NbHf2Te3SSe2 (Cm) / r²SCAN+D3(BJ) / bulk modulus B: 31 GPa
orthorhombic Sc₂Ge₃ (scandium germanide) (Immm, no. 71) / optB86b-vdW (remark: doubtful: it includes the strain energy of another functional's geometry) / E_f: -0.68 eV/atom
rhombohedral Li₇TaO₆ (lithium tantalum oxide) (R3, no. 146) / HSE06 / volume per atom: 9.1 Å3/atom
monoclinic ordered Ba₀.₂₅Ca₀.₇₅GeO₃ (Pm, no. 6) / SevenNet-l3i5 (machine-learned potential) / volume per atom: 11.3 Å3/atom
Fe2Ni7 (P-62m) / PET-OMat-S (machine-learned potential) / stiffness matrix element C44: 38.44 GPa / Poisson's ratio νH in the Hill approximation: 0.345 / vL (polycrystal): 5.693 km/s / vt (polycrystal): 2.769 km/s / Debye temperature (elastic): 415.6 K
RhGe (P63mc) / PBEsol / volume per atom: 20.2 Å3/atom; vs measured: RhGe (Pnma): volume = 15.01 Å³/atom (diffraction)
tetragonal MgSc₂Se₄ (magnesium scandium selenide) (P4̄2m, no. 111) / HSE06 (remark: doubtful) / hole effective mass (harmonic mean over directions): 2.049 m₀
orthorhombic KLaAs (potassium lanthanum arsenide) (Imm2, no. 44), at 6 GPa / PBEsol / volume per atom: 26.5 Å3/atom